First-principles data

[PET-OMat-S (machine-learned potential)] trigonal ordered In0.5Al0.5N (No. 156): volume = 13.3 Å³/atom
[r²SCAN+D3(BJ)] rhombohedral ordered In0.8Al0.2As (No. 160): mean electron mass = 0.03 m_e
[SevenNet-0 (machine-learned potential)] LaNiHgSi (Cmmm): energy of formation = -0.51 eV/atom
[PBE] orthorhombic NiPt2Ge2 (No. 38), at 2.5 GPa: density of states within about 0.2 eV of the Fermi level = 0.420 states/eV per atom
[PBE+U] rhombohedral MnCd3Rb4F12 (No. 166): lattice constant a = 6.336 Å, lattice constant c = 32.21 Å
[PET-OMat-S (machine-learned potential)] tetragonal Sn4Ag2HfCa (No. 123): bulk modulus = 57 GPa
[PET-OMat-S (machine-learned potential)] tetragonal GeSb2Te4 (No. 119), at 4 GPa: volume = 29.8 Å³/atom
[HSE06] ordered Sn0.5Ge0.5Se, 2D sheet (remark: doubtful): electron affinity = 3.58 eV
[r2SCAN] tetragonal ScYN2 (No. 123): volume = 13.2 Å³/atom
[WC] orthorhombic RuSr2O2S2 (No. 44): density of states within about 0.2 eV of the Fermi level = 0.449 states/eV per atom
[PBEsol] Li2HfF6 (P-31m) (remark: doubtful): hole mass (harmonic mean over directions) = 2.179 m_e
[PBE] trigonal NbTaN (No. 156): energy of formation = -0.83 eV/atom
[SevenNet-0 (machine-learned potential)] CdCePd (P-62m): volume = 23.1 Å³/atom
[LDA] trigonal ordered Mg0.5Zn0.5O (No. 156), +4.5% shear strain between [1-100] and [11-20] (remark: doubtful): lowest optical phonon at the zone centre (negative if imaginary) = 123.3 cm⁻¹
[MACE-MPA-0 (machine-learned potential)] Pt2Si (I4/mmm), +1.2% biaxial strain in the (110) plane (remark: doubtful): lowest optical phonon at the zone centre (negative if imaginary) = 140.6 cm⁻¹
[GFN1-xTB (tight binding)] MoSe2, 2D sheet, +2% biaxial strain in its plane: energy relative to the unstrained cell = 7.497 meV/atom, mean in-plane stress, positive in tension = 1.775 N/m
[MACE-MPA-0 (machine-learned potential)] GeNiSi (F-43m): bulk modulus = 127 GPa
[optB86b-vdW] ScInO3 (R32), +2% biaxial strain in the (0001) plane: mean electron mass = 0.35 m_e
[GFN1-xTB (tight binding)] 2H-WSSe: volume = 17.8 Å³/atom
[PET-OMAD-S (machine-learned potential)] monoclinic Nb3AsP2 (No. 8), +2.25% biaxial strain in the (001) plane: volume = 16.5 Å³/atom
[r²SCAN+SOC] AlSb: volume = 29.6 Å³/atom; vs observed: volume = 28.86 Å³/atom (diffraction)
[PBE0] Li2Ga2SiGe3O12 (P1): theoretical smallest direct gap = 5.762 eV
[PBEsol] orthorhombic ZnK2O2 (No. 71) (remark: doubtful): hole mass (harmonic mean over directions) = 1.727 m_e
[LDA] hexagonal Co4MoTi (No. 187): net moment = 0.26 μB/atom